Simulation summary

orthorhombic CsNbB₂O₆ [Pmn2₁, orthorhombic] by revTPSS => volume per atom 15.1 A^3/atom; vs experiment: volume 14.58 Å³/atom (diffraction)
xenotime TbPO₄ by HSE06+D3 => volume per atom 11.8 A^3/atom; vs experiment: volume 12.18 Å³/atom (diffraction)
1T-NiTe₂ by vdW-DF-cx => volume per atom 22.1 A^3/atom; vs experiment: volume 22.94 Å³/atom (diffraction)
lithiophilite (LiMnPO₄) by r2SCANh => volume per atom 10.6 A^3/atom; vs experiment: volume 10.81 Å³/atom (diffraction)
cubanite (CuFe₂S₃) by RPBE => volume per atom 19.0 A^3/atom; vs experiment: volume 18.68 Å³/atom (diffraction)
DyCuGe [P63mc] by revTPSS => volume per atom 18.1 A^3/atom
uvarovite (Ca₃Cr₂Si₃O₁₂) by HSE06+D3 => volume per atom 10.6 A^3/atom; vs experiment: volume 10.79 Å³/atom (diffraction)
tetragonal Mo₂N by PBE => volume per atom 12.1 A^3/atom; vs experiment: volume 11.76 Å³/atom (diffraction)